Calculated properties

According to PET-OMAD-S (machine-learned potential), HfSe2 (P4_2/nmc) has a volume of 23.1 Å³/atom. At the SevenNet-0 (machine-learned potential) level, GaAl2BP4 (P3m1) shows a volume of 18.3 Å³/atom. According to MACE-MPA-0 (machine-learned potential), NbTaAg2O6 (R3) (ε_biax = +2% in the (0001) plane) has a volume of 13.0 Å³/atom. According to PW91, AlWTa (P-6m2) has a volume of 17.0 Å³/atom. At the PBEsol level, AgInS2 (Pmm2) shows a volume of 23.8 Å³/atom. As measured, AgInS2 (R-3m) has a volume of 19.76 Å³/atom (diffraction). At the PBE level, TaAlPb2O6 (P4/mmm) shows a volume of 12.6 Å³/atom. At the PBE+SOC level, Ca3SiS (P3m1) (at 2 GPa) shows a volume of 26.6 Å³/atom. According to MEAM (force field), NiCo2Fe3 (P4/mmm) (ε_biax = +1.5% in the (001) plane) has a volume of 11.7 Å³/atom. According to PBE, GaSnCu6 (Pmm2) has a volume of 13.9 Å³/atom. According to PBEsol, ordered Ta0.5Nb0.5O2 (Pmmm) (uniaxially strained by +1.2% along [010]) has a volume of 11.8 Å³/atom. At the r2SCAN+D3(BJ) level, ordered WSe0.5Te1.5 (P-3m1) (external pressure of 1 GPa) shows a volume of 23.6 Å³/atom. According to PET-MAD-S 1.6 (machine-learned potential), ordered Al0.5In0.5 (P-6m2) has a volume of 20.9 Å³/atom. According to LDA, MoTiCN (Cm) (ε_biax = -1.2% in the (001) plane) has a volume of 10.3 Å³/atom. At the SevenNet-0 (machine-learned potential) level, ordered Mg0.2Zn0.8O (I-4m2) (uniaxially strained by -1.5% along [001]) shows a volume of 12.4 Å³/atom. According to PBEsol, Fe5B2P (I4/mcm) (ε_biax = +1.5% in the (001) plane) has a volume of 9.4 Å³/atom. When unstrained Fe5B2P (I4/mcm) is measured, the volume is 9.70 Å³/atom (diffraction). At the PET-OMat-S (machine-learned potential) level, D022-TiGa3 (I4/mmm) shows a volume of 15.9 Å³/atom. Experimentally, it has a volume of 15.75 Å³/atom (diffraction).